Calculated properties

Crystal  Space group  Functional  Cell volume per atom [Å³/atom]  observed
monoclinic KSr2ScSe4  P2/c, no. 13  r2SCAN meta-GGA  28.5  -
monoclinic Na2PdO3  C2/m, no. 12  r²SCAN+rVV10  10.9  -
La2Ti3O9  Cmmm  r2SCAN meta-GGA  12.5  -
monoclinic NaCaVF5  C2/m, no. 12  r2SCAN meta-GGA  13.9  -
cubic strontium hexafluorozirconate  Fm-3m, no. 225  r2SCAN meta-GGA  21.8  -
orthorhombic Ba3In2S5Cl2  Amm2, no. 38  r2SCAN meta-GGA  29.0  -
Rb2Hg3Te4  Ibam  r2SCAN meta-GGA  38.0  -
tetragonal Zr2NiSb4  P-4m2, no. 115  DFT (PBE)  22.6  -
hexagonal Nb2Ni3Ga  P6_3/mmc, no. 194  r2SCAN meta-GGA  13.3  -
trigonal Zr2N  P-3m1, no. 164  r2SCAN meta-GGA  16.4  -
hexagonal V3B4P  P-6m2, no. 187  DFT (PBE)  9.1  -
monoclinic CoCrO(PO4)  C2/m, no. 12  r²SCAN+U  11.9  -
triclinic cadmium pyroborate  P-1, no. 2  r²SCANh  11.6  volume 11.68 Å³/atom (293 K, diffraction)
NiAs-type scandium monotelluride  -  DFT (PBE)  25.8  -
ScSI  Pmmn  DFT (PBE)  33.6  -
rhombohedral KBiPtHfO6  R3, no. 146  r²SCAN+rVV10  12.9  -